crystal & space group & system & method & remark & mean atomic volume [Å³/atom] & expt. \\
\hline
W3Mo5N8 & P-3m1, No. 164 & -2% (0001) biaxial strain & DFT-PBEsol & - & 9.6 & - \\
Y3AlN4 & R-3m, No. 166 & - & DFT (LDA) & - & 12.5 & - \\
WS3 & Pm-3m & +2.4% biaxial strain in the (111) plane & PET-OMAD-S (machine-learned potential) & - & 25.3 & - \\
GaAlAsSb & R3m, No. 160 & - & PBE+D3 & - & 26.4 & - \\
Li2Ag & P6/mmm, No. 191 & - & DFT-PBEsol & - & 15.6 & - \\
Sn3SiGe4 & P-43m, No. 215 & +1.6% (001) biaxial strain & rev-vdW-DF2 & - & 28.0 & - \\
GaAlNSb & P3m1, No. 156 & - & SevenNet-l3i5 (machine-learned potential) & - & 18.8 & - \\
In2AlP2Sb & Imm2, No. 44 & +2% [001] uniaxial strain & DFT-PBEsol & - & 26.6 & - \\
Ge3NbSe8 & Pm-3m, No. 221 & pressure: 4.5 GPa & DFT-PBEsol & - & 20.7 & - \\
half-Heusler MgCuSb & F-43m, No. 216 & +0.75% (001) biaxial strain & DFT-PBEsol & - & 19.7 & unstrained MgCuSb (F-43m): volume = 19.55 Å³/atom (diffraction) \\
Sr2AgAuP2 & P-6m2 & - & DFT-PBE & - & 23.8 & - \\
Ta3NbTi2C6 & Pm, No. 6 & - & SevenNet-l3i5 (machine-learned potential) & - & 10.9 & - \\
Pb2MoWO8 & I-4, No. 82 & - & DFT-PBE & - & 15.8 & - \\
rock-salt TiN & Fm-3m & +2% biaxial strain in the (110) plane & GFN1-xTB (tight binding) & - & 9.4 & unstrained TiN (Fm-3m): volume = 9.49 Å³/atom (diffraction) \\
NbWSe3Te & P3m1, No. 156 & -2% (0001) biaxial strain & rev-vdW-DF2 & - & 21.7 & - \\
PtCu4 & R-3m & - & DFT-PBEsol & - & 12.3 & - \\
Ta3MoSe6 & R3, No. 146 & - & PET-OMAD-S (machine-learned potential) & - & 19.5 & - \\
Li4In2SbAs & P4/mmm, No. 123 & - & revPBE & - & 20.5 & - \\
GeSiCSn & Pm, No. 6 & -1.5% (010) biaxial strain & PET-OMat-S (machine-learned potential) & - & 18.5 & - \\
Hf2ZrRuN4 & Pmmm, No. 47 & +0.8% (001) biaxial strain & DFT-PBE & - & 11.5 & - \\
PbGeSi14 & P-42m, No. 111 & - & DFT-PBEsol & - & 21.1 & - \\
pyrite-type tin dioxide & - & - & RPBE & - & 11.7 & SnO2 (P42/mnm): volume = 11.97 Å³/atom (diffraction) \\
Au3Sb & P-6m2, No. 187 & - & DFT-PBEsol & - & 19.2 & - \\
W7Mo & C2/m, No. 12 & -2.4% (001) biaxial strain & GFN1-xTB (tight binding) & - & 16.7 & - \\
Hf3ZrO8 & Pmm2, No. 25 & - & SevenNet-l3i5 (machine-learned potential) & - & 11.4 & - \\
Fe2OSe & R-3m, No. 166 & - & DFT (LDA) & not the ground state & 12.1 & - \\
Ag2PdSn & Pm, No. 6 & -0.8% [100] uniaxial strain & DFT-PBEsol & - & 17.3 & - \\
AlAu & R-3m, No. 166 & - & SevenNet-0 (machine-learned potential) & - & 17.5 & - \\
FeNiB2 & Pmc21, No. 26 & - & DFT-PBE & - & 7.9 & - \\
TaTiO4 & Cmmm, No. 65 & - & PET-OMat-S (machine-learned potential) & - & 11.5 & - \\
β-brass (ZnCu) & - & - & PET-OMat-S (machine-learned potential) & - & 13.0 & volume = 12.77 Å³/atom (diffraction) \\
BiSbSe3 & R3m, No. 160 & - & PBEsol+D3(BJ) & - & 25.6 & - \\